Calculations on C12H8Br2AuN4 (P-1, No. 2) with r²SCAN+D3(BJ) (remark: doubtful: the cells may be in different spin or electronic states, so their differences needn't come from the stated change) yield an energy of formation of 0.02 eV/atom.
Calculations on ordered Al0.5Ga0.5N (P3m1, No. 156) (+2.4% uniaxial strain along [0001]) with DFT (PBEsol) yield a mean electron mass of 0.22 m_e.
With PBEsol+DMFT, we obtain for Ca3CoC4 (C2/m, No. 12) a largest lasting moment of a d shell in the paramagnet of 0.425 μB, a largest instantaneous moment of a d shell of 1.374 μB and a mass enhancement of the quasiparticles of 1.802.
Calculations on β-SnS (Cmcm, No. 63) (+1.6% uniaxial strain along [010]) with HSEsol yield a median energy of the optical transitions of 3.062 eV.
Calculations on Pd4Ge (P4/nbm, No. 125) with optB88-vdW (remark: doubtful) yield a density of states within about 0.2 eV of the Fermi level of 0.449 states/eV per atom.
With TM, we obtain for CaV2O6 (P-31m, No. 162) a volume of 11.8 Å³/atom.
Calculations on TaPd2Cu (I4/mmm) with DFT (PBEsol) yield an elastic constant C13 of 177.0 GPa, an elastic constant C33 of 342.2 GPa, an elastic constant C44 of 107.4 GPa and a Poisson's ratio (Hill average) of 0.340.
Calculations on Au2CoSn (Fm-3m, No. 225) with PBEsol+DMFT (remark: not the ground state) yield a largest lasting moment of a d shell in the paramagnet of 1.653 μB, a largest instantaneous moment of a d shell of 1.850 μB and a mass enhancement of the quasiparticles of 8.251.
Calculations on Sn3SeTe2 (C2/c, No. 15) (-2.4% biaxial strain in the (001) plane, other dimensions held) with DFT (r2SCAN) yield a mean distance to the nearest neighbour of 3.024 Å, a shortest distance from Sn to its first shell of neighbours of 2.985 Å and a longest distance from Sn to its first shell of neighbours of 3.175 Å.
Calculations on AuBiTe (C2/c, No. 15) with PET-OMAD-S (machine-learned potential) (remark: doubtful: it relaxed to a cell whose proportions differ from the given one's by over 8%; without LO-TO splitting) yield a top optical phonon of 144 cm-1.
With hybrid DFT (HSE06), we obtain for SrPb5Te6 (C2/m, No. 12) (remark: doubtful: it includes the strain energy of another functional's geometry) an energy of formation of -0.71 eV/atom.
Calculations on ordered CaI1.5Br0.5 (P-3m1, No. 164) with PET-MAD-S 1.6 (machine-learned potential) yield an energy of formation of -1.78 eV/atom.
With DFT (r2SCAN), we obtain for VAu6Ni (P4/mmm, No. 123) a volume of 16.5 Å³/atom.
Calculations on Ru7Rh2Ni (P3m1, No. 156) with hybrid DFT (HSE06) yield an energy of formation of 0.06 eV/atom.
With PBEsol+DMFT, we obtain for AgCo4Ni3 (P3m1, No. 156) (-0.75% biaxial strain in the (0001) plane) a largest lasting moment of a d shell in the paramagnet of 0.860 μB, a largest instantaneous moment of a d shell of 1.642 μB and a mass enhancement of the quasiparticles of 2.200.
Calculations on ScRh4Al3 (R-3m, No. 166) (on the lattice of ScRh4Ga3) with DFT (LDA) yield a calculated band gap of 0.00 eV.
Calculations on Sr4AuCd3 (Pmm2, No. 25) with DFT (PBEsol) (remark: doubtful: it relaxed to a cell whose proportions differ from the given one's by over 8%) yield an energy of formation of -0.39 eV/atom.
With HSE12s, we obtain for Mg2Sn2PAs3 (Cc) a calculated band gap of 0.24 eV.
With DFT (r2SCAN), we obtain for WMoRuCo5 (C2, No. 5) (-0.8% uniaxial strain along [010]) a density of states within about 0.4 eV of the Fermi level of 0.836 states/eV per atom, an energy relative to the unstrained cell of 1.000 meV/atom and a uniaxial stress, positive in tension of -3.443 GPa.
With DFT (LDA), we obtain for alpha-AgAlO2 (-1.6% uniaxial strain along [1-100]) a volume of 10.6 Å³/atom. Experiment gives unstrained AgAlO2 (P63/mmc) a volume of 11.09 Å³/atom (diffraction).
With hybrid DFT (HSE06), we obtain for Rb2Ag2ZrSe4 (C222, No. 21) (at 1 GPa) a calculated band gap of 2.58 eV.
Calculations on AgAlS2 (P3m1, No. 156) (+4.5% shear strain between [1-100] and [0001]) with TPSS yield a calculated band gap of 1.95 eV. Measurements on unstrained AgAlS2 (I-42d) find a band gap of 3.13 eV (single crystal, room-temperature gap).
Calculations on TiSeS4 (P2/m, No. 10) with r²SCAN+D3(BJ) yield a hole mass (harmonic mean over directions) of 0.144 m_e, a shear modulus (Hill average) of 28.19 GPa, a Young's modulus (Hill average) of 68.52 GPa and a Poisson's ratio (Hill average) of 0.215.
Calculations on MgSc2Se4 (P-42m) with DFT (PBEsol) yield a bulk modulus of 27 GPa.
With PET-OMat-S (machine-learned potential), we obtain for Nb2WCo4Ni (Pmmm, No. 47) a lowest optical phonon at the zone centre (negative if imaginary) of 90.91 cm⁻¹.
Calculations on ZnGeP2 (R3m, No. 160) with DFT (r2SCAN) yield a density of 4.138 g/cm³, a mean distance to the nearest neighbour of 2.310 Å, a lattice constant a of 3.851 Å, a lattice constant c of 18.75 Å and a mean distance from the P site to its 4 nearest neighbours of 2.359 Å. Measurements on ZnGeP2 (chalcopyrite, I-42d) find a density of 4.04 g/cm³ (298 K).
With DFT (PBEsol), we obtain for ordered Ba0.25Sr0.75S (P4/mmm, No. 123) an elastic constant C13 of 18.28 GPa, an elastic constant C33 of 116.9 GPa, an elastic constant C44 of 23.31 GPa, a Poisson's ratio (Hill average) of 0.244, a longitudinal speed of sound in a polycrystal of 4.878 km/s and a transverse speed of sound in a polycrystal of 2.838 km/s.
Calculations on IrSbTe (P213, No. 198) (+1% biaxial strain in the (111) plane) with DFT (PBEsol) yield a volume of 22.1 Å³/atom.
Calculations on BaMnSb (P4/nmm, No. 129) with hybrid DFT (HSE06) (remark: not the ground state) yield a net moment of 1.37 μB/atom.
With DFT (r2SCAN), we obtain for CuPTe3 (P42/mnm, No. 136) a density of states within about 0.4 eV of the Fermi level of 0.482 states/eV per atom.
Calculations on HfIr6Sn (Amm2) with DFT (r2SCAN) yield a density of 19.51 g/cm³, a mean distance to the nearest neighbour of 2.775 Å, a lattice constant a of 7.886 Å, a lattice constant b of 5.597 Å and a lattice constant c of 16.78 Å.
With rVV10, we obtain for C4S6 (P21/c, No. 14) (remark: doubtful) a hole mass (harmonic mean over directions) of 2.405 m_e.